Computed values

Compound	Symmetry	System	Functional	Remark	Result	measured
ZnSnSb<sub>2</sub>	I-42d	+2.4% biaxial strain in the (001) plane	PBEsol	-	energy relative to the unstrained cell 6.965 meV/atom; mean in-plane stress, positive in tension 1.509 GPa	-
β-Mg2P2O7	C2/m	-	PBE+D3(BJ)	-	mean electron mass 0.46 m_e	-
K2CdH2Br2	P4/mmm	-	r2SCAN+D3(BJ)	-	hole mass (harmonic mean over directions) 0.500 m_e	-
CuBeN	P2<sub>1</sub>/c	-	vdW-DF2	-	hole mass (harmonic mean over directions) 1.317 m_e	-
Li2MnF6	P42/mnm	-2.4% biaxial strain in the (001) plane	r2SCAN+rVV10	-	hole mass (harmonic mean over directions) 5.471 m_e; largest spin moment on one atom 2.778 μB	-
WReS<sub>4</sub>	-	isolated sheet	LDA	-	work function 4.48 eV	-
MgSn<sub>5</sub>O<sub>6</sub>	Cm	-	SevenNet-l3i5+D3(BJ) (machine-learned potential)	doubtful: the cell is unstable against strain in DFT	shear modulus (Hill average) 18.83 GPa; Young's modulus (Hill average) 48.08 GPa; Poisson's ratio (Hill average) 0.276; longitudinal speed of sound in a polycrystal 3.285 km/s; transverse speed of sound in a polycrystal 1.826 km/s; elastic Debye temperature 233.2 K	-
SnBi<sub>4</sub>Te<sub>7</sub>	P-3m1	+3.6% biaxial strain in the (0001) plane	rev-vdW-DF2	-	lattice constant a 4.598 Å; lattice constant c 23.14 Å; density 7.240 g/cm³; mean distance to the nearest neighbour 3.160 Å; shortest distance from Sn to its first shell of neighbours 3.208 Å; longest distance from Sn to its first shell of neighbours 3.208 Å	unstrained SnBi4Te7 (P-3m1): a = 4.392, c = 23.99 Å
LaHfFe<sub>4</sub>Si<sub>4</sub>	C2/m	-	PBE	-	volume 14.8 Å³/atom	-
SnGeSi4P8	Pm	-	PBE	-	density 2.983 g/cm³; mean distance to the nearest neighbour 2.297 Å; lattice constant a 9.739 Å; lattice constant b 3.659 Å; lattice constant c 9.828 Å; β of the conventional cell 118.8 °	-
ordered Zr<sub>0.5</sub>Ti<sub>0.5</sub>Si<sub>0.5</sub>Ge<sub>0.5</sub>	Pmmm	-	PBE	-	energy of formation -0.51 eV/atom	-
Li<sub>2</sub>Mn<sub>2</sub>CoO<sub>8</sub>	C2/m	-	PBEsol	doubtful	net moment 0.23 μB/atom	-
ordered Na<sub>0.5</sub>Li<sub>0.5</sub>S	P3m1	+1.5% biaxial strain in the (0001) plane, other dimensions held	PBE	-	hole mass (harmonic mean over directions) 1.474 m_e; energy relative to the unstrained cell 2.179 meV/atom; mean in-plane stress, positive in tension 1.146 GPa	-
KYAu<sub>10</sub>	P6/mmm	-	PET-OMAD-S (machine-learned potential)	-	energy of formation -0.25 eV/atom	-
GeZr<sub>2</sub>O<sub>6</sub>	C2	+1.5% uniaxial strain along [001]	PBE	-	longest distance from O to its first shell of neighbours 1.966 Å	-
SrPbF<sub>4</sub>	R-3m	-1% biaxial strain in the (0001) plane	PBE	-	hole mass (harmonic mean over directions) 5.023 m_e; energy relative to the unstrained cell 1.353 meV/atom; mean in-plane stress, positive in tension -0.984 GPa	-
Li4AgF5	C2/m	+0.75% biaxial strain in the (001) plane	PBE	-	volume 10.6 Å³/atom	-
Cs<sub>4</sub>PdNiSb<sub>4</sub>	C2/m	on the lattice of Cs4PdNiAs4	PBEsol	-	mean distance to the nearest neighbour 2.903 Å; mean distance from the Sb site to its 3 nearest neighbours 2.634 Å	-
Y<sub>2</sub>Sc<sub>3</sub>Al<sub>2</sub>N<sub>7</sub>	Imm2	-	PET-MAD-S 1.6+D3(BJ) (machine-learned potential)	-	lowest optical phonon at the zone centre (negative if imaginary) -220.0 cm⁻¹	-
HfS2	-	sheet, on the lattice of HfSe2	rVV10	-	electron affinity 5.07 eV	-
CuO	P4<sub>2</sub>/mmc	-1.5% biaxial strain in the (001) plane	MACE-MPA-0 (machine-learned potential)	-	energy relative to the unstrained cell 2.743 meV/atom; mean in-plane stress, positive in tension -2.653 GPa	-
AuHO2	-	sheet, +1.5% uniaxial strain along a shortest lattice vector, other dimensions held	PBE	-	energy relative to the unstrained cell 2.109 meV/atom; uniaxial stress, positive in tension 1.294 N/m	-
ordered In<sub>0.25</sub>Ga<sub>0.75</sub>S	P3m1	-	LDA	doubtful: it includes the strain energy of another functional's geometry	energy of formation -0.72 eV/atom	-
AuIn	P4/mmm	+3% uniaxial strain along [001]	revPBE+D3(BJ)	-	volume 20.0 Å³/atom	-